According to LDA, ZrTiO4 in I-4m2 (biaxial ε_∥ = +2%, (001) plane) has a computed E_g (direct) of 2.419 eV. Experimentally, unstrained ZrTiO4 (alloy, Pbcn) has a band gap of 3.65 eV (diffuse reflectance at room temperature).
According to HSE06+D3(BJ), BiSbSeTe2 in P2_1/m (biaxial ε_∥ = +1.6%, (010) plane) has a computed E_g (direct) of 0.630 eV.
According to GGA-PBEsol, tetragonal HfO2 (+2.25% (001) biaxial strain, out-of-plane dimension fixed) has a computed E_g (direct) of 4.325 eV. In experiments on unstrained HfO2 (monoclinic, P21/c), the smallest direct gap is 5.61 eV (powder, 300 K, diffuse reflectance).
According to HSE06, rutile TiO2 has a computed E_g (direct) of 3.385 eV. As measured, it has a smallest direct gap of 3.2 eV (rutile).
At the HSEsol level, ZrMoO5 in I4mm (external pressure of 5 GPa) shows a computed E_g (direct) of 2.206 eV.
At the HSEsol level, GeSi3C4 in Cm shows a computed E_g (direct) of 3.699 eV.
According to HSE06, Y6ScGaN8 in P2/m has a computed E_g (direct) of 1.301 eV.
According to r²SCAN, LaLuO3 in P3m1 has a computed E_g (direct) of 4.882 eV. As measured, LaLuO3 (perovskite, Pnma) has an optical gap of 5.6 eV.
At the GGA-PBE level, a free-standing 2D crystal of GaSe shows a computed E_g (direct) of 1.923 eV.
According to r2SCANh, cubic PbZrO3 has a computed E_g (direct) of 3.511 eV.
According to HSE06@PBE, Ga6AlInP8 in Pm ([010] axis strained uniaxially by -1.6%) has a computed E_g (direct) of 2.098 eV.
According to LDA, beta-LaSc3B4O12 has a computed E_g (direct) of 4.398 eV.
At the GGA-PBEsol level, Cs2NaLaCl6 in P4/mmm (external pressure of 8 GPa) shows a computed E_g (direct) of 3.789 eV.
According to LDA, SnGe2Si3N8 in Pm has a computed E_g (direct) of 2.600 eV.
At the r²SCAN level, Sr4AlVO8 in C2/m shows a computed E_g (direct) of 1.539 eV.
According to r²SCAN, NaBiHf2O6 in R3 has a computed E_g (direct) of 3.771 eV.